Simulation summary

Calculations on the aluminum bismuth selenide Al₂BiSe₄ [#126] (on the lattice of Ga2BiSe4) with DFT (PBEsol) yield a hole mass (harmonic mean over directions) of 0.713 m_e.
Calculations on Pd₂BaPGe [#99] with DFT (PBEsol) yield a volume of 19.7 Å³ per atom.
With DFT (PBE), we obtain for Bi₄AsO₄Br [#12] (-2% biaxial strain in the (001) plane) a lattice constant a of 12.68 Å, a lattice constant b of 3.853 Å, a lattice constant c of 8.264 Å, a density of 8.955 g/cm³, a mean distance to the nearest neighbour of 2.432 Å and a shortest distance from Bi to its first shell of neighbours of 2.234 Å.
Calculations on the iron cobalt boride Fe₃CoB₄ [#6] with PW91 yield a net moment of 0.43 μB per atom.
With DFT (PBEsol), we obtain for Ga₃As₂Sb [#44] (+1.5% biaxial strain in the (001) plane) an energy relative to the unstrained cell of 3.186 meV/atom and a mean in-plane stress, positive in tension of 1.423 GPa.
Calculations on CdZnGa4O8 [F-43m] with vdW-DF-cx (remark: doubtful) yield a hole mass (harmonic mean over directions) of 1.927 m_e.
Calculations on the sodium lanthanum hafnium oxide NaLaHf₂O₆ [#123] with SevenNet-l3i5 (machine-learned potential) yield a volume of 13.8 Å³ per atom.
Calculations on the zinc oxide ZnO with DFT (PBE) (remark: without LO-TO splitting) yield a top optical phonon of 537 cm⁻¹. Experiment gives it a highest zone-centre phonon of 551.7 cm⁻¹ (single crystal, 10 K, inelastic neutron scattering).
With PET-OMAD-S (machine-learned potential), we obtain for a sheet of TiSeTe a mean in-plane Young's modulus of the sheet of 44.43 N/m.
Calculations on the potassium bromide KBr [#194] with WC (remark: doubtful: it includes the strain energy of another functional's geometry) yield an energy relative to the rocksalt structure of 52.05 meV/atom.
With MACE-MPA-0 (machine-learned potential), we obtain for Sc2AlBiO6 [R3] a bulk modulus of 155 GPa.
With vdW-DF-cx, we obtain for CdZnW2O8 [P2] a theoretical band gap of 2.90 eV.
Calculations on MoPt₅ intermetallic [#8] with rSCAN yield a density of states within about 0.2 eV of the Fermi level of 0.909 states/eV per atom.
Calculations on cubic TaAgO₃ (-1% biaxial strain in the (001) plane) with DFT (LDA) yield a volume of 11.8 Å³ per atom. In experiments on unstrained TaAgO3 (R3c), the volume is 12.10 Å³/atom (diffraction).
Calculations on the copper scandium oxide CuScO₂ [#194] (on the lattice of CuInO2) with MACE-MPA-0 (machine-learned potential) yield a shear modulus (Hill average) of 41.92 GPa, a Young's modulus (Hill average) of 108.0 GPa, an elastic constant C11 of 143.9 GPa, an elastic constant C12 of 39.91 GPa, an elastic constant C13 of 47.32 GPa and an elastic constant C33 of 222.6 GPa.
With SCAN, we obtain for wurtzite AlAs (+3% biaxial strain in the (0001) plane) a theoretical band gap of 1.60 eV. In experiments on unstrained AlAs (F-43m), the band gap is 2.2 eV (0 K).
With DFT (PBE), we obtain for In₂CdGeO₆ [#187] (at 8 GPa) a volume of 12.8 Å³ per atom.
With rev-vdW-DF2, we obtain for Zn₂PBr [#187] a density of 3.601 g/cm³, a mean distance to the nearest neighbour of 2.520 Å, a lattice constant a of 4.110 Å, a lattice constant c of 22.85 Å and a mean distance from the Zn site to its first shell of neighbours of 2.785 Å.
Calculations on the vanadium antimonide V₃Sb₇ [#229] with DFT (r2SCAN) yield a density of 7.662 g/cm³, a mean distance to the nearest neighbour of 2.784 Å, a lattice constant a of 9.551 Å and a mean distance from the V site to its 9 nearest neighbours of 2.801 Å.
With PET-MAD-S 1.6 (machine-learned potential), we obtain for the tantalum niobium phosphide TaNb₂P₃ [#139] (remark: without LO-TO splitting) a top optical phonon of 372 cm⁻¹.
Calculations on PtSTe [#8] with PBE+D3(BJ) yield a density of states within about 0.4 eV of the Fermi level of 0.304 states/eV per atom and an energy relative to the P21/m order of 17.27 meV/atom.
With DFT (PBEsol), we obtain for the zirconium vanadium molybdenum silicide ZrVMoSi₆ [#3] (+0.8% biaxial strain in the (001) plane) a volume of 14.2 Å³ per atom.
With DFT (PBEsol), we obtain for γ-HMnO2 [P21/c] (remark: not the ground state) a lattice constant a of 5.252 Å, a lattice constant b of 5.125 Å, a lattice constant c of 5.258 Å, a density of 4.476 g/cm³, a mean distance to the nearest neighbour of 1.377 Å and a β of the conventional cell of 112.8 °. Experimentally, HMnO2 (P21/c) has a = 5.3, b = 5.278, c = 5.307 Å (on the paper's own axes) and a density of 4.3 g/cm³ (monoclinic, 298 K).
Calculations on HgZn4As3 [P4/mmm] with DFT (PBEsol) yield a volume of 20.2 Å³ per atom.
With PET-OMat-S (machine-learned potential), we obtain for SmCe intermetallic [#123] a lowest optical phonon at the zone centre (negative if imaginary) of 79.09 cm⁻¹.
With DFT (r2SCAN), we obtain for Y2Ti2O5Se2 [I4/mmm] (at 4 GPa) a hole mass (harmonic mean over directions) of 0.558 m_e.
Calculations on the molybdenum cobalt germanide MoCo₂Ge [#225] with DFT (PBE) (remark: doubtful) yield a volume of 12.9 Å³ per atom.
Calculations on NbTiS₃Se [#156] with rev-vdW-DF2 yield a volume of 19.8 Å³ per atom.
Calculations on the scandium ruthenium iron phosphide ScRu₃Fe₃P₄ [#187] with DFT (PBE) yield a largest spin moment on one atom of 0.810 μB.
With DFT (PBEsol), we obtain for CsCl-type RbBr [Pm-3m] (+1.5% uniaxial strain along [110]) (remark: without LO-TO splitting) a top optical phonon of 80 cm⁻¹. In experiments on RbBr (Fm-3m), the highest zone-centre phonon is 88 cm⁻¹ (film, far-infrared transmission).
Calculations on a sheet of silver indium iodide AgInI₂ (-0.8% uniaxial strain along a shortest lattice vector) with DFT (PBE) (remark: doubtful) yield a hole mass (harmonic mean over directions) of 0.872 m_e.
Calculations on Cd₂PI [#156] (+1% uniaxial strain along [11-20]) with hybrid DFT (HSE06) yield a theoretical smallest direct gap of 0.717 eV.